First-principles data

Calculations on monoclinic CsBa2ReO6 in No. 14 with DFT-HSE06 yield a calculated least direct gap of 3.56 eV. Calculations on trigonal CaMgAl2Te2S3 in No. 156 with DFT-HSE06 yield a calculated least direct gap of 3.75 eV. Calculations on orthorhombic CaLuCuS3 in No. 62 with DFT-HSE06 yield a calculated least direct gap of 2.27 eV and a calculated band gap with spin-orbit coupling of 2.26 eV. Calculations on tetragonal MgZnSi2As4 in No. 82 with DFT-HSE06 yield a calculated least direct gap of 1.79 eV. Calculations on orthorhombic Al5As3SeS2 in No. 26 with DFT-HSE06 yield a calculated least direct gap of 3.36 eV. Calculations on trigonal Li2Mg3Al2Te2Se5 in No. 164 with DFT-HSE06 yield a calculated least direct gap of 2.22 eV. Calculations on Be7P3ON9 in Pmm2 with DFT-HSE06 yield a calculated least direct gap of 4.24 eV. Calculations on rhombohedral KSiB3 in No. 166 with r2SCAN+rVV10 yield a calculated least direct gap of 2.69 eV. Calculations on PbThO4 in P21/c with HSE06+D3 yield a calculated least direct gap of 2.67 eV, a calculated band gap with spin-orbit coupling of 2.45 eV, a density of 9.87 g/cm³ and an energy above competing phases of 71 meV/atom. Calculations on hexagonal Ba2Sr2CuAsS3 in No. 194 with DFT-HSE06 yield a calculated least direct gap of 1.65 eV and a calculated band gap with spin-orbit coupling of 0.81 eV. With HSE06+D3, we obtain for tetragonal ordered Mg0.5Cd0.5Se in No. 115 a calculated least direct gap of 2.59 eV, a calculated band gap with spin-orbit coupling of 2.46 eV, a density of 4.63 g/cm³ and an energy above competing phases of 48 meV/atom. With DFT-HSE06, we obtain for orthorhombic SiC in No. 39 a calculated least direct gap of 3.78 eV. When SiC (3C, F-43m) is measured, the smallest direct gap is 6.0 eV (298 K). With DFT-HSE06, we obtain for 2H β-GaSe a calculated least direct gap of 1.88 eV and a calculated band gap with spin-orbit coupling of 1.85 eV. In the lab, it shows a smallest direct gap of 1.97 eV (powder, diffuse reflectance) and a band gap of 2.09 eV (hexagonal). With DFT-HSE06, we obtain for rhombohedral Sn4SF6 in No. 146 a calculated least direct gap of 3.54 eV and a calculated band gap with spin-orbit coupling of 3.26 eV. With DFT-HSE06, we obtain for rhombohedral V6O7 in No. 148 a calculated least direct gap of 1.20 eV, a density of 5.28 g/cm³ and an energy above competing phases of 12 meV/atom. Calculations on monoclinic RuTaO5 in No. 9 with DFT-HSE06 yield a calculated least direct gap of 2.10 eV, a density of 7.58 g/cm³ and an energy above competing phases of 95 meV/atom. Calculations on CaBi2O6 in P-31m with HSEsol yield a calculated least direct gap of 3.16 eV, a calculated band gap with spin-orbit coupling of 2.93 eV, a density of 7.15 g/cm³ and an energy above competing phases of 34 meV/atom. Calculations on monoclinic AlHfO3F in No. 7 with DFT-HSE06 yield a calculated least direct gap of 6.70 eV and a calculated band gap with spin-orbit coupling of 6.46 eV. With DFT-r2SCAN, we obtain for monoclinic Cu3Ti2TaO8 in No. 12 a calculated least direct gap of 0.90 eV. With DFT-r2SCAN, we obtain for cubic Pt3Ti2Ta2O12 in No. 201 a calculated least direct gap of 0.77 eV. With HSE06+D3, we obtain for triclinic K2SeS4 in No. 2 a calculated least direct gap of 2.03 eV, a calculated band gap with spin-orbit coupling of 2.03 eV, a density of 2.51 g/cm³ and an energy above competing phases of 23 meV/atom. With r2SCAN+rVV10, we obtain for triclinic SnMoO4F2 in No. 2 (no spin) a calculated least direct gap of 3.17 eV. Calculations on LiAlTi2O6 in R3 with DFT-HSE06 yield a calculated least direct gap of 5.02 eV. With r2SCAN+rVV10, we obtain for Pb2O3 in R3c a calculated least direct gap of 1.39 eV. Calculations on monoclinic Hg26O25(O3) in No. 5 with DFT-HSE06 yield a calculated least direct gap of 2.55 eV, a calculated band gap with spin-orbit coupling of 2.61 eV, a density of 9.44 g/cm³ and an energy above competing phases of 38 meV/atom. Calculations on triclinic BaTiO3 in No. 2 with HSEsol yield a calculated least direct gap of 5.87 eV, a calculated band gap with spin-orbit coupling of 5.82 eV, a density of 4.50 g/cm³ and an energy above competing phases of 91 meV/atom. When BaTiO3 (P4mm) is measured, the smallest direct gap is 3.05 eV (298 K, optical absorption) and the density is 6.01 g/cm³ (ceramic, sintered, made by direct writing, near full density). When BaTiO3 (tetragonal, P4mm) is measured, the band gap is 3.3 eV. With DFT-HSE06, we obtain for monoclinic Ca5Mg4N6 in No. 12 a calculated least direct gap of 2.87 eV. Calculations on GeAs in P-1 with DFT-HSE06 yield a calculated least direct gap of 1.89 eV. When GeAs (monoclinic layered, C2/m) is measured, the band gap is 0.8 eV (single crystal, 77 K, scanning tunnelling spectroscopy). Calculations on Bi5GaGeSi5O21 in P1 with B3LYP yield a calculated least direct gap of 4.31 eV and a density of 6.14 g/cm³. With DFT-HSE06, we obtain for SnGe6Si in R3m a calculated least direct gap of 0.41 eV, a calculated band gap with spin-orbit coupling of 0.29 eV, a density of 5.05 g/cm³ and an energy above competing phases of 49 meV/atom. With DFT-HSE06, we obtain for monoclinic AsSeCl in No. 14 a calculated least direct gap of 2.04 eV and a calculated band gap with spin-orbit coupling of 2.01 eV. With HSE06+D3, we obtain for rhombohedral Pb2SeI2 in No. 166 a calculated least direct gap of 1.75 eV, a calculated band gap with spin-orbit coupling of 1.04 eV, a density of 7.12 g/cm³ and an energy above competing phases of 9 meV/atom.